Computed values

Crystal & Space group & Case & measured & Theory & Computed band-gap energy [eV] \\
\hline
GeBiSbTe4 & - & isolated sheet & - & GLLB-SC & 1.53 \\
indium gallium phosphide (In$_{3}$GaP$_{4}$) & #8 & - & In0.75Ga0.25P (P63mc): band gap 1.6 eV (nanostructure, 10 K, photoluminescence assigned to band-to-band emission) & HSE06@PBE & 1.15 \\
Sn5Ge3O8 & Imm2 & +1.5% biaxial strain in the (001) plane & - & r2SCAN+rVV10 & 0.62 \\
magnesium zinc oxide (Mg$_{2}$ZnO$_{3}$) & #186 & - & - & HSE & 3.83 \\